Calculated properties

cubic perovskite CsCdF3 (space group Pm-3m)
functional: DD-RSH-CAM with spin-orbit coupling
calculated minimum direct energy gap less the fundamental gap with the dielectric-dependent range-separated hybrid DD-RSH-CAM: 1.21 eV

Al3VZr2 (space group R-3m)
functional: r²SCAN
magnetic moment per atom: 0.00 μB per atom

DyBO3 (space group C2/c), point defect Si_B
functional: the study of a defect in HSE06 (with r2SCAN's lattice and size correction)
remark: 4f levels left out
HSE06 donor transition level of the dopant below the conduction-band minimum: 1.66 eV
HSE06 defect acceptor level above the VBM: 5.57 eV
depth of the deepest CTL from the closest band edge (HSE06 hybrid functional): 1.66 eV

ZnMg11P4N4 (space group P1)
functional: HSE
calculated smallest valence-to-conduction band separation at the same k-point: 2.25 eV

Ca2CoMnSi2O10 (space group P-1)
functional: HSE
max. atomic moment: 2.53 Bohr magnetons
saturation magnetic polarisation J_s: 0.00 T
lowest energy among non-FM spin configurations, referenced to FM: -36 meV per magnetic atom

La3TlO6(111) slab (space group Ia-3)
functional: r²SCAN
γ_surf: 0.59 J m⁻²

MgZnPN3 (space group Cc)
functional: HSE
calculated smallest valence-to-conduction band separation at the same k-point: 5.55 eV

AlCuGe2N4 (space group Pc)
functional: DD-r2SCANH with spin-orbit coupling
DD-r2SCANH minimum direct gap minus fundamental gap: 0.00 eV

BiAu2PtPd4Ta (space group Amm2)
functional: GGA-PBEsol
calculated energy gap: 0.00 eV

Be3SiO (space group C2/c)
functional: r2SCAN+rVV10
magnetic moment per atom: 0.00 μB per atom

Ga2Se3O12 (space group R-3)
functional: HSE
calculated smallest valence-to-conduction band separation at the same k-point: 4.96 eV
calculated band-gap energy (incl. SOC): 4.97 eV
D_calc: 4.02 g/cm3
energy relative to the most stable decomposition products: -14 meV/atom
experiment: density 4.13 g/cm³ (rhombohedral, powder, X-ray density)

Li3GaF6 (space group Ia-3)
functional: HSE
calculated smallest valence-to-conduction band separation at the same k-point: 9.17 eV

rutile SnO2, point defect H_i
functional: the study of a defect in DD-RSH-CAM (with r2SCAN+rVV10's lattice and size correction)
DD-RSH-CAM formation energy of H_i⁺ at the VBM referenced to H2 gas: -3.10 eV

Cu3La (space group R-3m)
functional: r2SCAN+rVV10
shear modulus of elasticity: 30 GPa
modulus of elasticity: 80 GPa

ZrO(OH)2 (space group P21/c)
functional: PBE0
magnetic moment per atom: 0.00 μB per atom

La4Ni4Ga4H (space group I-42m), no spin
functional: r²SCAN
D_calc: 6.86 g/cm3
cohesive energy E_c: 4.25 eV per atom
electronic DOS g(E_F): 0.965 per eV per atom

sulvanite-type VCu3Te4, start: r²SCAN
functional: G0W0@r2SCAN
minimum direct G0W0 band gap (r2SCAN starting point): 1.44 eV
difference between the direct and fundamental band gaps (G0W0 from r2SCAN): 0.27 eV

Co2B (space group P6222)
functional: r²SCAN
shear modulus of elasticity: 102 GPa
modulus of elasticity: 273 GPa

zinc-blende GaSb (space group F-43m)
functional: r²SCAN
atomic volume: 28.8 Å³ per atom

SnZnBrF3 (space group R3m)
functional: optB86b-vdW
formation energy per atom: -1.93 eV per atom

SiC (space group P63mc)
functional: HSE
formation energy per atom: -0.27 eV per atom
experiment: SiC (F-43m): formation enthalpy -73.1 kJ/mol (give or take 0.033, at 298 K)

GeSiO4 (space group I-4)
functional: r²SCAN
bulk elastic modulus: 28 GPa

Ca4Al2Sb2Se3 (space group P-3m1)
functional: r²SCAN
D_calc: 3.85 g/cm3
energy relative to the most stable decomposition products: 24 meV/atom
cohesive energy E_c: 4.07 eV per atom

Hg3MgTe4 (space group P-43m)
functional: HSE06 with spin-orbit coupling where it matters, at 300 K
m*_DOS,h (HSE06): 0.77 m_e